Calculated properties

[r2SCAN] GaInZrSc (space group No. 99): electron-phonon resistivity at 300 K = 40.5 μΩ·cm
[PBEsol] Ca4GeAs (space group No. 123): electron-phonon resistivity at 300 K = 33.0 μΩ·cm
[PBEsol] Ru5Ag3 (space group Amm2): electron-phonon resistivity at 300 K = 72.4 μΩ·cm
[PBEsol] Pt2YSr (space group No. 38): electron-phonon resistivity at 300 K = 15.9 μΩ·cm
[PBEsol] Nb2BaNaO6 (space group No. 123): electron-phonon resistivity at 300 K = 13.8 μΩ·cm
[PBEsol] Mo2AlC MAX phase (space group P63/mmc): electron-phonon resistivity at 300 K = 14.7 μΩ·cm
[r2SCAN] CuIr7 (space group No. 225): electron-phonon resistivity at 300 K = 13.9 μΩ·cm
[PBEsol] AlCu2La (space group No. 194): electron-phonon resistivity at 300 K = 53.1 μΩ·cm
[PBEsol] MoZrCN (space group No. 157): electron-phonon resistivity at 300 K = 131.8 μΩ·cm
[r2SCAN] Y3AlN (space group Pm-3m): electron-phonon resistivity at 300 K = 25.4 μΩ·cm
[r2SCAN] Al2ZnNiIr2Zr3 (space group No. 38), on the lattice of Ti3Ir2NiZnAl2: electron-phonon resistivity at 300 K = 61.2 μΩ·cm
[PBEsol] Nb2CSi (space group No. 44) (remark: doubtful: the cells may differ in a second way, such as a distortion that only some of them made, so their differences needn't come from the stated change): electron-phonon resistivity at 300 K = 85.8 μΩ·cm
[r2SCAN] TiZr2N (space group No. 71): electron-phonon resistivity at 300 K = 35.1 μΩ·cm
[PBEsol] Cu2SrGeP (space group No. 107): electron-phonon resistivity at 300 K = 15.2 μΩ·cm
[r2SCAN] CuCaBaGe (space group No. 160): electron-phonon resistivity at 300 K = 68.4 μΩ·cm
[PBEsol] TiNb3CN2 (space group No. 44): electron-phonon resistivity at 300 K = 48.9 μΩ·cm
[PBEsol] Al2CuIr (space group No. 67) (remark: doubtful): electron-phonon resistivity at 300 K = 26.2 μΩ·cm
[PBEsol] AlNiGe (space group No. 129): electron-phonon resistivity at 300 K = 14.7 μΩ·cm
[r2SCAN] WV3Si2C2 (space group No. 156): electron-phonon resistivity at 300 K = 42.4 μΩ·cm
[r2SCAN] ScHfSnN (space group P-3m1): electron-phonon resistivity at 300 K = 20.0 μΩ·cm
[r2SCAN] InZnAg (space group No. 216): electron-phonon resistivity at 300 K = 11.5 μΩ·cm
[r2SCAN] Ti2Nb2N3 (space group C2/m): electron-phonon resistivity at 300 K = 49.7 μΩ·cm
[r2SCAN] AlCuMg4 (space group No. 97): electron-phonon resistivity at 300 K = 8.9 μΩ·cm
[r2SCAN] GaCuLa2 (space group No. 25): electron-phonon resistivity at 300 K = 139.6 μΩ·cm
[r2SCAN] Mg3ZrIr4 (space group P4/mmm), on the lattice of Mg3TaIr4: electron-phonon resistivity at 300 K = 4.1 μΩ·cm
[r2SCAN] PdZr2N (space group No. 194): electron-phonon resistivity at 300 K = 94.9 μΩ·cm
[PBEsol] AlZnRh2 (space group No. 123): electron-phonon resistivity at 300 K = 3.5 μΩ·cm
[PBEsol] HfN (space group P63/mmc): electron-phonon resistivity at 300 K = 13.5 μΩ·cm; vs experiment: HfN (Fm-3m): resistivity 33 μΩ cm (295 K, handbook value)
[PBEsol] Li3Te (space group No. 221), on the lattice of Ag3Te: electron-phonon resistivity at 300 K = 19.0 μΩ·cm
[r2SCAN] SnHf4C2Se (space group No. 187): electron-phonon resistivity at 300 K = 20.9 μΩ·cm
[PBEsol] Al5AgNi4 (space group No. 123): electron-phonon resistivity at 300 K = 7.3 μΩ·cm
[PBEsol] Si2CGe (space group No. 25), -2.25% uniaxial strain along [010] (remark: doubtful): electron-phonon resistivity at 300 K = 68.2 μΩ·cm